Crystal	Space group	Case	Theory	Remark	Result	experiment
SrSn3S4	Cm	interstitial H	the study of a defect (r²SCAN+rVV10, against HSE06's band edges)	-	defect's formation energy in mid-gap, under the growth that favours it 1.68 eV	-
sodium tetrathiostannate (Na<sub>4</sub>SnS<sub>4</sub>)	P-42<sub>1</sub>c, no. 114	-	r2SCAN	-	theoretical band gap 2.64 eV	Na4SnS4 (tetragonal, second modification): band gap = 3.25 eV
RbLaSe<sub>2</sub>	R-3m, no. 166	-	the study of doping limits (r²SCAN+rVV10, against HSE06's band edges)	-	p-type doping limit above the valence-band top 0.40 eV; n-type doping limit below the conduction-band bottom -0.36 eV	-
lanthanum silver oxysulfide (LaAgOS)	P4/nmm, no. 129	-	r²SCAN+rVV10	-	volume 18.5 Å³ per atom	volume = 18.53 Å³/atom (diffraction)
Na<sub>3</sub>TaTe<sub>4</sub>	P-43m, no. 215	-	derived from our DFT code (HSE06), and from the study of doping limits (r²SCAN+rVV10, against HSE06's band edges)	-	span between the two doping limits 1.51 eV	-
Na2CoIrS4	R-3m	-	r²SCAN+rVV10	-	energy of formation -0.82 eV per atom	-
FeNiP	P-62m, no. 189	-	r2SCAN	-	volume 10.9 Å³ per atom	-
CH3|Ge4|CH3 with 5.5×10¹² holes per cm²	-	-	Quantum ESPRESSO (PBE, charged gate)	-	Stark shift of the gap -28 meV; gate voltage 0.613 V	-
Al in Cu at 650 °C	-	-	our DFT code (LDA)	-	exchange barrier 0.594 eV; solute's relaxation volume 2.97 Å³; activation energy of the solute's diffusion 2.18 eV; log10 of the solute's D in cm²/s -13.47	-
ordered Cs<sub>0.5</sub>Li<sub>0.5</sub>H	Cmce, no. 64	-	r2SCAN	-	density 3.03 g/cm³; energy above competing phases -7 meV/atom; cohesive energy 2.10 eV/atom	-
CsOH	Pnma	-	PBE0	-	energy of formation -1.30 eV per atom	CsOH (II): formation enthalpy = -407 kJ/mol
AgCu<sub>2</sub>PS<sub>4</sub>	Pmn2<sub>1</sub>, no. 31	-	PET-MAD corrected by r²SCAN, by classical dynamics	an upper limit	log tracer diffusion coefficient of Cu (or its upper limit) at 600 K in the perfect crystal -8.29 log₁₀ of cm²/s; log10 of Cu's ionic conductivity (or its upper limit) at 600 K in the perfect crystal, in dynamics under a potential corrected by DFT -3.68 S/cm	-
Ba<sub>2</sub>InO<sub>3</sub>Cl	P4/nmm, no. 129	-	r²SCAN+rVV10	-	volume 19.0 Å³ per atom	-
NaLi<sub>2</sub>BaH<sub>5</sub>	P4/mmm, no. 123	-	r2SCAN	-	density 2.65 g/cm³; energy above competing phases 44 meV/atom; cohesive energy 2.47 eV/atom	-
MoSe<sub>2</sub> with 10^19.2 niobium dopant atoms per cubic centimetre, synthesized at 1100 °C with the anion share set to 0.7	-	-	VASP (PBEsol)	-	log10 of the holes per cm³ 18.74; acceptor level 0.0840 eV; log10 of the solubility per cm³ 21.17; supersaturation -1.07 eV	-
Ga<sub>3</sub>InAs<sub>3</sub>P subjected to a strain of +1.2%	-	-	VASP (HSE06, coarse mesh)	-	radiative coefficient B 1.05 10⁻¹⁰ cm³/s; log10 of the direct hole Auger coefficient Cp -29.25 cm⁶/s; height of the lowest X or L valley 0.446 eV	-